Computed values

formula  space group  case  theory  remark  result  expt.
CrB-type tantalum monoboride  -  -  r2SCAN  without LO-TO splitting  highest zone-center phonon 606 cm⁻¹  -
orthorhombic Mg4Mn3RuAl4  #71  -  PBEsol  -  energy of mixing from MgRuAl and MgMnAl in the Pmmm structure -13.01 meV/atom; Poisson's ratio (Hill average) 0.228; longitudinal speed of sound in a polycrystal 6.206 km/s; transverse speed of sound in a polycrystal 3.683 km/s; elastic Debye temperature 462.4 K  -
CsRbCa2As2  P4mm  -  PBEsol  -  lowest optical phonon at the zone centre (negative if imaginary) 45.28 cm⁻¹; mean electronic relative permittivity 6.140; long-wavelength refractive index (mean over directions) 2.478  -
monoclinic GaTaSe4  #13  -  HSE06  -  formation energy -0.62 eV per atom  -
tetragonal CaIrNiSi2  #119  -  vdW-DF2  -  bulk modulus 100 GPa  -
tetragonal Hf4CN  #119  -  PBEsol  without LO-TO splitting  highest zone-center phonon 611 cm⁻¹  -
Li3Cu2  Fmmm  -  r2SCAN  -  volume 14.8 Å³ per atom  -
VCr2S6  P-31m  -  LDA  -  density of states within about 0.4 eV of the Fermi level 0.710 states/eV per atom; spin polarisation near the Fermi level 54.83 %; largest spin moment on one atom 2.442 μB  -
orthorhombic TaAu  #67  at p = 10 GPa  SCAN+rVV10  -  density of states within about 0.2 eV of the Fermi level 0.628 states/eV per atom; mean Fermi velocity 5.276 10⁵ m/s  -
orthorhombic K2GeAs2  #72  -  PET-MAD-S 1.6 (machine-learned potential)  -  volume 31.0 Å³ per atom  volume = 30.58 Å³/atom (diffraction)
Hf2TaNbS4Se4  C2/m  -  r2SCAN+rVV10  -  formation energy -1.36 eV per atom  -
hexagonal WVTe4  #187  -  rVV10  -  magnetic moment 0.16 μB per atom  -
rhombohedral FePbF6  #148  -  HSE06  -  formation energy -2.33 eV per atom  -
orthorhombic Na3Sr2CaAsSb2  #38  -  DD-r2SCANH  -  calculated band gap 2.19 eV  -
LaScAg2F8  I4/mmm  -  r2SCAN+D3(BJ)-ATM  doubtful: the cell and its end members may not have kept one structure  energy of mixing from LaAgF4 and ScAgF4 in the P4/mmm structure 13.91 meV/atom  -
tetragonal La2Y4SnSiC2  #139  -  r2SCAN  doubtful: the cell and its end members may not have kept one structure  energy of mixing from Y6SnSiC2 and La6SnSiC2 in the Fm-3m structure 42.12 meV/atom  -